DFT results

compound; symmetry; theory; volume [Å³/atom]; measured
delta-cesium lead iodide; Pnma; HSE06+D3; 42.7; volume 47.46 Å³/atom (295 K, diffraction)
diopside (calcium magnesium metasilicate); -; r²SCANh; 10.9; volume 10.93 Å³/atom (10 K, diffraction)
K1 Sb1 Se2; P1̄; r²SCAN+rVV10; 30.2; volume 30.48 Å³/atom (diffraction)
C15 LaRh₂; -; RPBE; 19.5; volume 18.49 Å³/atom (diffraction)
Li(H2SeO3)(HSeO3); Pc; vdW-DF2; 11.8; volume 10.77 Å³/atom (diffraction)
rubidium-intercalated graphite (RbC₈); -; BEEF-vdW; 13.9; -
melilite-type Sr₂CdGe₂OS₆; -; optB88-vdW; 24.3; -
antifluorite sodium oxide; -; RPBE; 15.4; volume 14.25 Å³/atom (diffraction)